orthorhombic HgSO₄ (mercuric sulfate) (Pmn2₁, #31) / PBE0 / a-axis length 6.565 Å / b-axis length 4.873 Å / lattice parameter c 4.919 Å [measured: a = 6.572, b = 4.778, c = 4.812 Å (diffraction, on the paper's own axes)]
Heusler Pd₂LiGe / r2SCANh / a-axis length 6.009 Å [measured: a = 6.008 Å (Heusler L21, 300 K, powder XRD)]
antifluorite sodium telluride / PBEsol / a-axis length 7.247 Å [measured: a = 7.329 Å (antifluorite)]
L21 AlZrPd₂ / B3LYP / a-axis length 6.497 Å [measured: a = 6.394 Å (polycrystal, powder X-ray diffraction)]
triclinic CuWO4 (P-1) / PBE / a-axis length 4.898 Å / b-axis length 4.927 Å / lattice parameter c 6.119 Å / lattice angle α 86.44 degrees / angle β between lattice vectors a and c 78.36 degrees / unit cell angle ∠(a, b) 84.91 degrees [measured: a = 4.709, b = 5.845, c = 4.884 Å (triclinic cuproscheelite, powder x-ray diffraction, on the paper's own axes)]
antifluorite magnesium germanide (Fm-3m, #225) / optB86b-vdW / a-axis length 6.376 Å [measured: a = 6.38 Å (antifluorite, 298 K)]
monoclinic Pb₄B₂O₁₀S (P2₁/c, #14) / PBE / a-axis length 7.076 Å / lattice parameter c 9.767 Å / angle β between lattice vectors a and c 109.43 degrees
monoclinic Nb₃CuO₈ (P2₁/c, #14) / vdW-DF3-opt2 / a-axis length 7.516 Å / b-axis length 5.065 Å / lattice parameter c 15.284 Å / angle β between lattice vectors a and c 107.30 degrees [measured: a = 7.536 Å (powder X-ray diffraction, on the paper's own axes)]
orthorhombic CdCeCsSe₃ (Cmcm, #63) / BLYP / a-axis length 4.552 Å / b-axis length 16.775 Å / lattice parameter c 11.853 Å [measured: a = 4.388, b = 15.758, c = 11.424 Å (153 K, diffraction, on the paper's own axes)]
tetragonal UAs₂ (uranium diarsenide) (P4/nmm, #129) / PBE / a-axis length 3.965 Å / lattice parameter c 8.076 Å [measured: a = 3.954, c = 8.116 Å (Cu2Sb type (C38), X-ray powder diffraction)]
Li2In2GeSe6 (Cc) / vdW-DF2 / a-axis length 13.315 Å / b-axis length 7.720 Å / lattice parameter c 13.246 Å / angle β between lattice vectors a and c 110.26 degrees [measured: a = 12.723, b = 7.453, c = 12.67 Å (single crystal, 296 K, single-crystal diffraction, on the paper's own axes)]
monoclinic NaSb (P2₁/c, #14) / LDA / a-axis length 6.605 Å / b-axis length 6.209 Å / lattice parameter c 12.152 Å / angle β between lattice vectors a and c 117.47 degrees [measured: a = 6.8, b = 6.34, c = 12.48 Å (experimental cell quoted from Crystal Structures 1, on the paper's own axes)]